HfPtSSe3 (Cm); GGA-PBEsol; theoretical smallest direct gap 1.089 eV
CsLaS2 (P63/mmc); r²SCAN; theoretical smallest direct gap 3.090 eV
monoclinic HfSnPt₂S₈ (hafnium tin platinum sulfide) (No. 10), -2% (001) biaxial strain; HISS+SOC; theoretical smallest direct gap 2.219 eV
triclinic ordered AuAl₀.₂₅Ga₀.₇₅Te₂ (No. 1), in the Ag₄AlGa₃Te₈ lattice; vdW-DF-cx; theoretical smallest direct gap 0.450 eV
hexagonal Bi₂Ge₃O₉ (No. 176); r2SCAN0; theoretical smallest direct gap 5.485 eV
ordered W₀.₅Mo₀.₅S₁.₅Se₀.₅, freestanding sheet, in-plane uniaxial ε = +1%, ⊥ shortest lattice translation; revTPSS; theoretical smallest direct gap 1.644 eV
rhombohedral Ba₃Y₄O₉ (barium yttrium oxide) (No. 146), +2% (101̄0) biaxial strain; GGA-PBEsol; theoretical smallest direct gap 3.358 eV; vs experiment: unstrained Ba3Y4O9 (R3): band gap = 5.59 eV (powder, diffuse reflectance)
triclinic C₆H₆AlIO₂ (No. 2), under 0.5 GPa pressure; r2SCAN+D3(BJ); theoretical smallest direct gap 3.310 eV
InAl7As7P (Cm), at 4 GPa; HSE; theoretical smallest direct gap 2.029 eV
hexagonal Mg₂Y₂O₅ (magnesium yttrium oxide) (No. 194); HSE; theoretical smallest direct gap 4.489 eV
orthorhombic BiSCl (No. 62), in the BiSBr lattice; PBE0@PBE; theoretical smallest direct gap 3.319 eV; vs experiment: unstrained BiSCl (SbSI type, Pnma): band gap = 1.89 eV
cubic Zn₆TiO₈ (zinc titanium oxide) (No. 225); TM; theoretical smallest direct gap 1.413 eV
orthorhombic Bi₂GeO₅ (No. 36), -3% (001) biaxial strain; r²SCAN; theoretical smallest direct gap 2.979 eV; vs experiment: Bi2GeO5 (orthorhombic, Cmc21): optical gap = 3.35 eV (powder, nanostructure, from absorption edge near 370 nm, nanosheet microflowers, UV-vis diffuse reflectance)
PbCd2SeTe2 (Cm); r²SCAN; theoretical smallest direct gap 1.841 eV
orthorhombic Sr₂ZnSb₂ (strontium zinc antimonide) (No. 36); r²SCAN; theoretical smallest direct gap 0.809 eV
monoclinic C₂H₈IN (No. 12), under 4.5 GPa pressure; HSE06+D3(BJ); theoretical smallest direct gap 5.905 eV